First-principles data

- ScHfC$_2$ (No. 166): SevenNet-0 (machine-learned potential) elastic constant C44 135.8 GPa, Poisson's ratio (Hill average) 0.258, longitudinal speed of sound in a polycrystal 6.912 km/s, transverse speed of sound in a polycrystal 3.947 km/s, elastic Debye temperature 557.7 K
- Mg6Zn2PN (P4/mmm): PET-OMat-S (machine-learned potential) elastic constant C44 16.61 GPa
- Si$_3$As$_4$ (No. 176): DFT (PBE) (remark: doubtful) elastic constant C44 11.18 GPa, Poisson's ratio (Hill average) 0.355, longitudinal speed of sound in a polycrystal 4.551 km/s, transverse speed of sound in a polycrystal 2.155 km/s, elastic Debye temperature 245.3 K
- Cd$_4$Hg$_2$STe$_5$ (No. 156): MACE-MPA-0 (machine-learned potential) elastic constant C44 10.32 GPa, Poisson's ratio (Hill average) 0.340, longitudinal speed of sound in a polycrystal 2.904 km/s, transverse speed of sound in a polycrystal 1.431 km/s, elastic Debye temperature 145.9 K
- ordered GaP$_{0.5}$As$_{0.5}$ (No. 115), at the lattice parameters of In$_2$PAs: DFT (PBEsol) (remark: doubtful) elastic constant C44 34.78 GPa, Poisson's ratio (Hill average) 0.002, longitudinal speed of sound in a polycrystal 4.060 km/s, transverse speed of sound in a polycrystal 2.868 km/s, elastic Debye temperature 309.6 K
- BaCdC$_2$O$_6$ (No. 166): MACE-MPA-0 (machine-learned potential) elastic constant C44 11.36 GPa, Poisson's ratio (Hill average) 0.360, longitudinal speed of sound in a polycrystal 4.649 km/s, transverse speed of sound in a polycrystal 2.174 km/s, elastic Debye temperature 299.2 K
- PbSnSe2 (R-3m): DFT (PBE) elastic constant C44 41.94 GPa, Poisson's ratio (Hill average) 0.248, longitudinal speed of sound in a polycrystal 3.498 km/s, transverse speed of sound in a polycrystal 2.025 km/s, elastic Debye temperature 217.9 K
- Fe$_3$Ni$_5$Zn$_2$ (No. 123): PET-OMat-S (machine-learned potential) elastic constant C44 110.2 GPa
- rock-salt ZrN (No. 225): DFT (r2SCAN) elastic constant C44 123.7 GPa, Poisson's ratio (Hill average) 0.253, longitudinal speed of sound in a polycrystal 8.094 km/s, transverse speed of sound in a polycrystal 4.656 km/s, elastic Debye temperature 671.2 K; vs observed: C44 138 GPa (295 K, neutron scattering), Poisson's ratio 0.25, Debye temperature 515 K (B1, calorimetric, computed per mole of metal atoms, not per mole of all atoms, low-temperature specific heat)
- ordered InTe$_{0.5}$Se$_{0.5}$ (No. 160): PBE+D3(BJ) elastic constant C44 11.07 GPa, Poisson's ratio (Hill average) 0.260
- NaCdSb (No. 129): PET-OMAD-S (machine-learned potential) elastic constant C44 10.72 GPa, Poisson's ratio (Hill average) 0.314, longitudinal speed of sound in a polycrystal 2.927 km/s, transverse speed of sound in a polycrystal 1.523 km/s, elastic Debye temperature 169.2 K; vs observed: NaCdSb (Pnma): longitudinal speed of sound 2.84 km/s (at room temperature, by ultrasonic echoes), transverse speed of sound 1.564 km/s (ceramic, measured speed of sound)
- Mo (Im-3m): DFT (PBE) elastic constant C44 101.1 GPa; vs observed: C44 110 GPa (single crystal, 293 K, ultrasonic)
- VTa2N3 (P-6m2): SevenNet-0 (machine-learned potential) elastic constant C44 73.34 GPa, Poisson's ratio (Hill average) 0.335, longitudinal speed of sound in a polycrystal 6.370 km/s, transverse speed of sound in a polycrystal 3.171 km/s, elastic Debye temperature 484.2 K
- Pd: DFT (LDA) elastic constant C44 92.51 GPa; vs observed: C44 71.73 GPa (single crystal, 300 K)
- Li$_2$PbSn (No. 123): MACE-MPA-0 (machine-learned potential) elastic constant C44 20.45 GPa, Poisson's ratio (Hill average) 0.300, longitudinal speed of sound in a polycrystal 2.767 km/s, transverse speed of sound in a polycrystal 1.479 km/s, elastic Debye temperature 176.0 K
- wurtzite InAs: GFN1-xTB (tight binding) elastic constant C44 11.54 GPa, Poisson's ratio (Hill average) 0.371, Vickers hardness (empirical estimate) 2.248 GPa, longitudinal speed of sound in a polycrystal 3.603 km/s, transverse speed of sound in a polycrystal 1.630 km/s, elastic Debye temperature 180.0 K; vs observed: InAs (F-43m): Poisson's ratio 0.3, longitudinal speed of sound 4.35 km/s, transverse speed of sound 2.35 km/s; InAs (sphalerite, F-43m): Debye temperature 249 K; InAs (zinc blende, F-43m): microindentation hardness 330 kgf/mm², or 3.24 GPa (20 g load, PMT-3 microhardness tester)